orthorhombic ordered Mg0.5Zn0.5O (Pmn2_1) by SCAN → theoretical smallest direct gap 2.303 eV [measured: Mg0.5Zn0.5O (alloy, P63mc): band gap 4.5 eV (film)]
cubic AlCuCo (F-43m), under biaxial strain of +0.5% in the (111) plane by PBEsol → density of states within about 0.2 eV of the Fermi level 1.033 states/eV per atom, mean Fermi velocity 2.567 10⁵ m/s, spin polarisation near the Fermi level -39.83 %, largest spin moment on one atom 0.637 μB
Ge2HfTiO6 (P4/mmm) by PBEsol+U → mean electron effective mass 0.25 electron masses
monoclinic ordered SnS1.25Se0.75 (Cm), uniaxial [100] strain of -1.6% by PBEsol (remark: doubtful) → hole mass (harmonic mean over directions) 0.554 m_e
monoclinic NiTi7Si8 (Pm) by BLYP (remark: doubtful: it includes the strain energy of another functional's geometry) → formation energy -0.39 eV per atom
LiPtF6 (R-3), +1.5% biaxial strain in the (0001) plane by PBE → density of states within about 0.2 eV of the Fermi level 0.985 states/eV per atom, energy relative to the unstrained cell 0.732 meV/atom, mean in-plane stress, positive in tension 0.483 GPa
ScInO3 (P63/mmc) by HSEsol → theoretical band gap 3.60 eV
orthorhombic SnGe2CO8 (Cmm2) by PBEsol → formation energy -1.22 eV per atom
orthorhombic TiSnO3 (Amm2), at a pressure of 2.5 GPa by PBEsol → mean electron effective mass 0.90 electron masses
L10 CuNi (P4/mmm), +3% uniaxial strain along [100] by PET-MAD-S 1.6 (machine-learned potential) (remark: without LO-TO splitting) → highest zone-center phonon frequency 289 cm⁻¹
tetragonal ordered Cd0.25Zn0.25Hg0.5Te (P-42m), uniaxial [001] strain of +2% by PBEsol → volume 32.9 Å³ per atom
tetragonal ordered Hf0.5Zr0.5N (P4/mmm), uniaxial [100] strain of -2% by r2SCAN → lattice constant c 4.562 Å, density 10.59 g/cm³, mean distance to the nearest neighbour 2.262 Å, shortest distance from Hf to its first shell of neighbours 2.262 Å, longest distance from Hf to its first shell of neighbours 2.281 Å, mean transverse strain 0.567 %
rhombohedral GaSc3O6 (R3), at a pressure of 12 GPa by LDA → mean electron effective mass 1.92 electron masses
cubic PdFe (Pm-3m), at a pressure of 1.5 GPa by LDA (remark: not the ground state) → theoretical band gap 0.00 eV
NiSi2 (Fm-3m), -1.5% biaxial strain in the (111) plane by PBE → lattice constant a 5.414 Å, density 4.811 g/cm³, mean distance to the nearest neighbour 2.337 Å, shortest distance from Ni to its first shell of neighbours 2.337 Å, longest distance from Ni to its first shell of neighbours 2.365 Å, strain normal to the (111) plane 1.311 % [measured: unstrained NiSi2 (Fm-3m): a = 5.407 Å (bulk); unstrained NiSi2 (cubic, Fm-3m): density 4.8 g/cm³ (calculated from X-ray lattice constants)]
Cs2PbGeCl6 (P4/mmm) by PET-OMat-S (machine-learned potential) (remark: without LO-TO splitting) → highest zone-center phonon frequency 230 cm⁻¹
zinc blende GaN (F-43m) by GFN1-xTB (tight binding) → volume 12.9 Å³ per atom [measured: GaN (P63mc): volume 11.52 Å³/atom (diffraction)]
sphalerite-type CdTe, +1.5% equibiaxial strain in (001), other strain components zero by WC+SOC → theoretical band gap 0.15 eV [measured: unstrained CdTe (F-43m): band gap 1.5 eV (bulk)]
AuBiTeSe (R3m) by PBE (remark: doubtful: it includes the strain energy of another functional's geometry) → formation energy -0.10 eV per atom
trigonal Nb2Ni2Co2O9 (P-3c1) by r2SCAN → largest spin moment on one atom 2.640 μB
hexagonal NbGaC2 (P6_3mc) by PBE (remark: doubtful: the gap is so narrow that the bands may be inverted) → hole mass (harmonic mean over directions) 0.762 m_e
rhombohedral Ga4Fe6Li (R-3m), under biaxial strain of -1.5% in the (0001) plane by PW91 → net magnetic moment 1.02 μB per atom
LaRhSi3 (I4mm), +3.6% shear strain between [100] and [001] by PET-MAD-S 1.6 (machine-learned potential) → energy relative to the unstrained cell 4.937 meV/atom, shear stress 2.422 GPa
trigonal Al3Ga3As5Sb (P3m1) by PBEsol → elastic constant C44 34.01 GPa, Poisson's ratio (Hill average) 0.262, Vickers hardness (empirical estimate) 5.652 GPa, longitudinal speed of sound in a polycrystal 5.031 km/s, transverse speed of sound in a polycrystal 2.856 km/s, elastic Debye temperature 329.0 K
orthorhombic NaNO2 (Imm2) by PBEsol (remark: without LO-TO splitting) → highest zone-center phonon frequency 1343 cm⁻¹ [measured: highest zone-centre phonon 1320 cm⁻¹ (ferroelectric, 298 K, A1 internal mode nu1, only TO modes listed)]
SnHf3O8 (P3m1), +1.6% biaxial strain in the (0001) plane by PBE → theoretical band gap 3.95 eV
PbSnPCl (R3m) by PBEsol → bulk modulus 43 GPa
monoclinic Al2Ga3InN6 (Cm), under biaxial strain of +1.5% in the (010) plane by PET-OMat-S (machine-learned potential) → energy relative to the unstrained cell 5.755 meV/atom, mean in-plane stress, positive in tension 5.091 GPa
monoclinic ordered Sc2Se0.5Te2.5 (Cm) by rev-vdW-DF2 → mean electron effective mass 0.50 electron masses
orthorhombic NbPb2ScO6 (Pmm2), under biaxial strain of -1.5% in the (010) plane by r2SCAN (remark: doubtful) → mean electron effective mass 1.06 electron masses
GaInN2 (R-3m) by MACE-MPA-0 (machine-learned potential) → lowest optical phonon at the zone centre (negative if imaginary) 101.4 cm⁻¹
BiIn2GaO6 (R3) by vdW-DF → hole mass (harmonic mean over directions) 2.542 m_e